First-principles data

## Ag in Fm-3m, +0.75% biaxial strain in the (001) plane
PBEsol results
remark: doubtful: the k-mesh, or the interpolation on it, may be too coarse
ρ: 10.76 g/cm3
mean NN distance: 2.856 Å
min. Ag–1NN distance: 2.856 Å
out-of-plane strain ε⊥ for the (001) orientation: -1.401 %
observed: unstrained Ag (Fm-3m): density = 10.5 g/cm³ (pure)

## trigonal Zr2TaC2N in P-3m1
PBEsol results
ρ: 9.431 g/cm3
mean NN distance: 2.265 Å
lattice parameter along the a axis: 3.221 Å
c: 7.867 Å
Zr-site bond length averaged over the 6 nearest neighbours: 2.293 Å

## rock-salt scandium monosulfide
PBEsol results
ρ: 3.753 g/cm3
mean NN distance: 2.573 Å
lattice parameter along the a axis: 5.147 Å
Sc-site bond length averaged over the 6 nearest neighbours: 2.573 Å
observed: density = 3.59 g/cm³ (pycnometry), a = 5.192 Å (NaCl type)

## hexagonal BaAlGa in P-6m2
PBEsol results
ρ: 4.495 g/cm3
mean NN distance: 2.908 Å
lattice parameter along the a axis: 4.433 Å
c: 5.080 Å
Ga-site bond length averaged over the 3 nearest neighbours: 2.559 Å

## tetragonal indium in I4/mmm, under 2 GPa pressure
PBEsol results
ρ: 7.762 g/cm3
volume change: -3.930 %
observed: In (A6, I4/mmm) at ambient pressure: density = 7.31 g/cm³ (298 K)

## diamond cubic silicon
r2SCAN results
ρ: 2.318 g/cm3
mean NN distance: 2.356 Å
lattice parameter along the a axis: 5.440 Å
shortest interatomic distance involving Si: 2.356 Å
observed: density = 2.33 g/cm³ (bulk), a = 5.431 Å (diamond cubic, 300 K)

## LiRhAl2 in Fm-3m
PBEsol results
ρ: 5.081 g/cm3
mean NN distance: 2.591 Å
lattice parameter along the a axis: 5.983 Å
Al-site bond length averaged over the 8 nearest neighbours: 2.591 Å
observed: a = 5.977 Å (diffraction)

## CaCd2Sb2 in P-3m1
r2SCAN results
ρ: 5.822 g/cm3
mean NN distance: 2.959 Å
lattice parameter along the a axis: 4.684 Å
c: 7.634 Å
Cd-site bond length averaged over the 4 nearest neighbours: 2.912 Å
observed: a = 4.649, c = 7.597 Å (diffraction)

## ZrTiNi2Sn2 in P-4m2
PBEsol results
ρ: 7.683 g/cm3
mean NN distance: 2.579 Å
mean interatomic distance between titanium and its 4 nearest neighbouring atoms: 2.562 Å
mean interatomic distance between zirconium and its 4 nearest neighbouring atoms: 2.615 Å

## NbV3 in Fm-3m
PBEsol results
ρ: 7.221 g/cm3
mean NN distance: 2.638 Å
lattice parameter along the a axis: 6.092 Å
mean interatomic distance between vanadium and its 8 nearest neighbouring atoms: 2.638 Å
mean interatomic distance between niobium and its 8 nearest neighbouring atoms: 2.638 Å

## cubic aluminum nitride in F-43m
PBEsol results
ρ: 3.245 g/cm3
mean NN distance: 1.896 Å
lattice parameter along the a axis: 4.378 Å
Al-site bond length averaged over the 4 nearest neighbours: 1.896 Å
observed: a = 4.36 Å (zincblende); AlN (hexagonal, P63mc): density = 3.26 g/cm³ (theoretical)

## tetragonal TiSiC in I-4m2
PBEsol results
ρ: 4.218 g/cm3
mean NN distance: 1.936 Å
lattice parameter along the a axis: 4.410 Å
c: 7.124 Å
Si-site bond length averaged over the 3 nearest neighbours: 2.091 Å

## cubic ordered Cs0.75Na0.25F in Pm-3m
PBEsol results
ρ: 4.252 g/cm3
mean NN distance: 2.896 Å
lattice parameter along the a axis: 5.792 Å
mean interatomic distance between cesium and its 6 nearest neighbouring atoms: 2.896 Å
mean interatomic distance between sodium and its 6 nearest neighbouring atoms: 2.896 Å

## tetragonal HfTaC2 in P4/mmm, (1+1) SL
PBEsol results
ρ: 13.84 g/cm3
mean NN distance: 2.250 Å
lattice parameter along the a axis: 3.198 Å
c: 4.500 Å
mean interatomic distance between tantalum and its 6 nearest neighbouring atoms: 2.257 Å
mean interatomic distance between hafnium and its 6 nearest neighbouring atoms: 2.257 Å
observed: Ta0.5Hf0.5C (alloy, rock salt, Fm-3m): density = 13.6 g/cm³ (X-ray diffraction)

## tetragonal HfRuPtSi2 in I-4m2
PBEsol results
ρ: 11.58 g/cm3
mean NN distance: 2.457 Å
lattice parameter along the a axis: 3.929 Å
c: 9.862 Å
Hf-site bond length averaged over the 16 nearest neighbours: 3.077 Å

## trigonal HfSiC2 in P3m1
PBEsol results
ρ: 7.387 g/cm3
mean NN distance: 1.945 Å
lattice parameter along the a axis: 3.356 Å
c: 5.313 Å
Hf-site bond length averaged over the 4 nearest neighbours: 2.110 Å